First-principles data

| Compound | Space group | System | Theory | Remark | Result | experiment |
|---|---|---|---|---|---|---|
| hexagonal GaMn3 | #194 | - | DFT-r2SCAN | not the ground state | density of states within about 0.2 eV of the Fermi level 0.895 states/eV per atom; spin polarisation near the Fermi level -22.64 %; largest spin moment on one atom 2.115 μB | GaMn3 (I4/mmm): ordered moment = 3 μB (powder, for Mn, neutron diffraction) |
| tetragonal GaAs | #136 | (100) slab, 17.3 Å thick | DFT-HSE06 | - | mean distance to the nearest neighbour 2.433 Å; distance between the film's outermost nuclei 15.28 Å; shortest distance between two atoms 2.377 Å | - |
| CdHg2S2Se | Cmc21 | - | DFT-HSE06 | - | theoretical widest gap near the Fermi level 0.821 eV; theoretical gap between filled and empty levels 0.821 eV | - |
| hexagonal SnAgNb4C2 | #187 | - | DFT-PBEsol | - | energy of formation -0.41 eV per atom | - |
| cubic SrFrF3 | #221 | neutral Kr_i defect, pure-element reservoirs, 35-atom supercell | DFT-HSE06 | doubtful: it includes the strain energy of another functional's geometry | defect formation energy 2.23 eV | - |
| monoclinic AuCuPd6V | #8 | - | DFT-r2SCAN | doubtful: it includes the strain energy of another functional's geometry | energy of mixing from VPd6Au2 and VPd6Cu2 in the C2/m structure 0.089 meV/atom | - |
| tetragonal Zn12Ag3Ti | #123 | Cd_Ag defect (site 1 of 2), 1 of 6 replaced | DFT-HSE06 | - | density of states within about 0.4 eV of the Fermi level 0.250 states/eV per atom | - |
| tetragonal Al2AgLiSe4 | #82 | neutral V_Se defect, pure-element reservoirs, 32-atom supercell | DFT-r2SCAN | - | defect formation energy 3.55 eV | - |
| rhombohedral La2Se3 | #167 | - | DFT-r2SCAN | - | energy of formation -2.29 eV per atom | La2Se3 (I-43d): formation enthalpy = -223 kcal/mol (298 K) |
| triclinic In2B2As3Sb | #1 | - | MACE-MPA-0 (machine-learned potential) | doubtful: it relaxed to a cell whose proportions differ from the given one's by over 8% | volume 21.6 Å³ per atom | - |
| orthorhombic ZrAsS | #71 | - | MS0 | - | density of states within about 0.2 eV of the Fermi level 0.179 states/eV per atom | - |
| monoclinic ordered Ga0.625Al0.375As0.25Sb0.75 | #6 | neutral V_Sb defect (site 6 of 6), pure-element reservoirs, 32-atom supercell | DFT-HSE06 | - | defect formation energy 3.16 eV | - |
| tetragonal Cu2Ag3 | #139 | Li_Cu defect, 1 of 10 replaced | DFT-r2SCAN | doubtful | density of states within about 0.4 eV of the Fermi level 0.242 states/eV per atom | - |
| Cs2PtF6 | P-3m1 | (11-20) surface, 9.3 Å film | DFT (LDA) | - | electron affinity 4.46 eV | - |
| monoclinic PtHf2Ge2 | #12 | (010) slab, 8.1 Å thick | DFT-HSE06 | - | work function 4.51 eV | - |
| Au6In2Sn | C2/m | (010) surface, 8.0 Å film | DFT-HSE06 | doubtful: it includes the strain energy of another functional's geometry | surface energy 0.29 J/m² | - |
| tetragonal ZnAu2MgBa | #119 | (100) slab, 8.7 Å thick | DFT-r2SCAN | doubtful | density of states within about 0.2 eV of the Fermi level 0.529 states/eV per atom | - |
| MgSiO3 post-perovskite | - | Be_Mg defect, 1 of 6 replaced | PET-OMat-S (machine-learned potential) | - | substitution energy 0.78 eV | - |
| Zr3NbGa2C2 | P3m1 | (11-20) surface, 4.9 Å film | DFT-PBEsol | - | work function 3.50 eV | - |
| Fe8N | I4/mmm | (101) surface, 8.3 Å film | DFT-PBEsol | - | work function 4.96 eV | - |
| AsS2 | - | neutral V_S defect (next to 2 As) in a sheet, 30 atoms/cell | DFT-PBEsol | doubtful | electron affinity 3.89 eV | - |
| δ1-MoN | - | Sb_Mo defect, with 12.5% antimony | DFT-r2SCAN | - | density of states within about 0.4 eV of the Fermi level 0.472 states/eV per atom | - |
| orthorhombic Al5GaCo6 | #65 | (010) slab, 18.0 Å thick | r2SCAN+rVV10 | - | density of states within about 0.2 eV of the Fermi level 0.421 states/eV per atom | - |
| Ag2Sn | P-62m | Zn substituting for Ag (13-fold site), 1 in 18 | DFT-HSE06 | - | substitution energy 0.32 eV | - |